* Co₄AgAuZn₂ [P2₁/m], superlattice, 2/2 stacking: PET-OMat-S (machine-learned potential) bulk modulus 136 GPa
* Ni₂SeTe [P6̄m2]: DFT (PBEsol) electronic DOS in a window of about ±0.4 eV centered on the Fermi energy 0.700 states/eV per atom
* ZrTiSi₂ [P2₁/m], superlattice, 2/2 stacking: PET-OMat-S (machine-learned potential) heat of formation -0.82 eV/atom
* Fe₂TeSeS₂ [Pm], superlattice, 1/1 stacking: DFT (PBE) (remark: doubtful: the gap is so narrow that the bands may be inverted) CBM effective mass 1.77 m0
* RbKCl₂ [P4/mmm], superlattice, 1/1 stacking: DFT-LDA polycrystalline shear modulus in the Voigt-Reuss-Hill approximation 15.30 GPa, modulus of elasticity (Hill average) 38.82 GPa, Poisson's ratio (Hill) 0.269, polycrystalline longitudinal elastic wave velocity vl 3.901 km/s, isotropic aggregate VS 2.195 km/s, Debye temperature from elastic wave velocities 246.8 K [measured: K0.5Rb0.5Cl (alloy, rock salt, Fm-3m): shear modulus 8.34 GPa (300 K, Hill average from single-crystal constants, resonance), Poisson's ratio 0.288 (300 K, Hill average from single-crystal constants, resonance), longitudinal speed of sound 3.393 km/s (300 K, Hill average from single-crystal constants, resonance), transverse speed of sound 1.851 km/s (300 K, Hill average from single-crystal constants, resonance), Debye temperature 191 K (300 K, from elastic constants, Hill average from single-crystal constants, resonance)]
* In2TeSe, sheet, two layers, parallel, Se over Te: optB88-vdW (remark: doubtful) ionization energy 4.56 eV
* anatase hafnia: DFT (PBE) mass density 8.238 g/cm3, nearest-neighbor distance averaged over all atoms 2.066 Å, a 4.005 Å, c lattice constant 10.58 Å, avg. distance from Hf to its 6 NNs 2.090 Å [measured: HfO2 (phase not stated): density 10 g/cm³]
* PdFeCoNi [Pmmm]: revPBE net spin moment 1.39 Bohr magnetons per atom [measured: Fe0.25Co0.25Ni0.25Pd0.25 (alloy, Fm-3m): saturation moment per atom 1.478 μB (magnetization isotherm at 50 K)]
* LaPd2Ga2 [P4/nmm]: optB88-vdW heat of formation -0.83 eV/atom
* NbNBr, nanosheet: PET-OMAD-S (machine-learned potential) (remark: doubtful: it includes the strain energy of another functional's geometry) heat of formation -0.78 eV/atom
* Tl₂AlGaSe₂Te₂ [R3m], superlattice, 1/1 stacking: TPSS (remark: doubtful: it includes the strain energy of another functional's geometry) heat of formation -0.24 eV/atom
* HfZrCl₈ [P2], superlattice, 1/1 stacking: r²SCAN+D3(BJ) volume 27.1 Å3/atom
* SnPb₃Se₄ [R3m]: DFT-LDA theoretical band gap 0.00 eV
* HfVCN [P4/mmm]: SCAN (remark: doubtful) theoretical band gap 0.00 eV
* ScGaInN₃ [Pc], superlattice, 2/2 stacking: SevenNet-l3i5+D3(BJ) (machine-learned potential) heat of formation -0.74 eV/atom
* In₂AlGaN₄ [Pm], superlattice, 2/2 stacking: HSE06@PBE theoretical band gap 1.90 eV